First-principles data

Hf2SnS4Te2 (#156) (ε_biax = -2.4% in the (0001) plane, all other strains zero) was studied in r2SCAN-L, where its density of electronic states g(E) within roughly 0.2 eV on either side of the Fermi level equals 0.262 states/eV per atom.

Within MACE-MPA-0 (machine-learned potential), Ag3AsSe3 (#161) is found to have a ΔHf of -0.11 eV/atom. Measurements on it find a formation enthalpy of -101.8 kJ/mol (powder, 298 K, EMF with solid electrolyte).

Within HSE, monoclinic zirconium(IV) oxide (#14) (under +4.5% shear between [010] and [100]) is found to have a computed smallest direct gap of 5.343 eV, a strain energy of 9.739 meV/atom and a tangential stress of 5.874 GPa. In experiments on unstrained ZrO2 (monoclinic, P21/c), the smallest direct gap is 5.3 eV (electron energy loss spectroscopy).

Within GGA-PBEsol, Sr2SiH8 (#12) is found to have a hole conductivity effective mass (directional harmonic mean) of 2.000 m_e.

Within optPBE-vdW, VPt7 (#225) (under 4 GPa pressure) (remark: doubtful) is found to have a magnetic moment per atom of 0.17 μ_B/atom.

UGeO4 (#141) was studied in GGA-PBEsol, where its average volume per atom equals 13.5 A^3/atom. Measurements on UGeO4 (I41/a) find a volume of 12.09 Å³/atom (diffraction).

Au2MoO4 (#227) was studied in SevenNet-l3i5 (machine-learned potential), where its average volume per atom equals 15.3 A^3/atom.

NaCl-type mercury(II) selenide (under 6 GPa pressure) was studied in HSE, where its density of electronic states g(E) within roughly 0.2 eV on either side of the Fermi level equals 0.372 states/eV per atom and its Fermi velocity averaged over the Fermi surface equals 7.208 10⁵ m/s.

Within r²SCAN, YScCu2O4 (#164) is found to have an a-axis length of 3.384 Å, a c lattice constant of 11.39 Å, a calculated density of 4.779 g cm⁻³, a mean nearest-neighbor separation of 1.917 Å, a shortest Y nearest-neighbour distance of 2.241 Å and a longest Y bond length in the first coordination shell of 2.241 Å.

Within r²SCAN, RbFeF6 (#166) (magnetic ordering: UUD) is found to have a magnetic moment per atom of 0.12 μ_B/atom.

Fe3Co3PdNi5 (#25) was studied in AM05, where its magnetic moment per atom equals 1.38 μ_B/atom.

Within r2SCAN+rVV10, Cr2PdTe6 (#162) (ε = +1% along [11-20], all other strain components zero) is found to have a magnetic moment per atom of 0.60 μ_B/atom.

GaAl4N2As3 (#119) (constrained to the InAl4N2As3 lattice) was studied in r²SCAN, where its bulk modulus equals 87 GPa.

Pd2AuIn4 (C2/m) was studied in r²SCAN, where its lowest q = 0 optical phonon frequency ν_opt (minus sign if imaginary) equals 62.54 cm⁻¹.

C18H10Cl2O2S2 (#2) was studied in evGW0@PBEsol, where its computed smallest direct gap equals 3.119 eV. In the lab, it shows an optical gap of 2.08 eV (295 K, optical spectroscopy).

Within r²SCAN, FeTi2Te4 (#12) (remark: doubtful: it includes the strain energy of another functional's geometry) is found to have a ΔHf of -0.48 eV/atom.

Li2NbVS4 (#187) was studied in HSE, where its electron effective mass m* equals 0.55 m_e.

Within SevenNet-0 (machine-learned potential), AgSnBi (#215) is found to have an average volume per atom of 28.1 A^3/atom.

Within SevenNet-l3i5 (machine-learned potential), TaNbIr (#69) is found to have a VRH shear modulus G of 19.31 GPa, a Hill Young's modulus EH of 56.23 GPa, a polycrystalline Poisson's ratio ν (Hill average) of 0.456, an isotropic aggregate VP of 4.044 km s⁻¹, a speed of sound (shear waves, polycrystal) of 1.153 km s⁻¹ and an elastic Debye temperature θD of 150.0 K.

Within GGA-PBEsol, Pd4NiAgSn2 (#129) (constrained to the Pd4AgAuSn2 lattice) is found to have a density of electronic states g(E) within roughly 0.4 eV on either side of the Fermi level of 0.587 states/eV per atom.

HfAuAg (I4mm) was studied in MACE-MPA-0 (machine-learned potential) (remark: without LO-TO splitting), where its maximum zone-center phonon frequency (no LO-TO splitting) equals 167 cm⁻¹.

Within HSE, FeZn2InN (#123) (remark: not the ground state) is found to have a density of electronic states g(E) within roughly 0.2 eV on either side of the Fermi level of 0.341 states/eV per atom, a spin polarization near the Fermi level of -14.27 % and a largest local magnetic moment (spin contribution) of 3.187 μB.

Within EV93, CoNiAlSi2 (#13) is found to have a density of electronic states g(E) within roughly 0.4 eV on either side of the Fermi level of 0.231 states/eV per atom.

Within AM05, Hg2InAlCl4 (#8) (remark: doubtful: it relaxed to a cell whose proportions differ from the given one's by over 8%) is found to have a ΔHf of -1.05 eV/atom.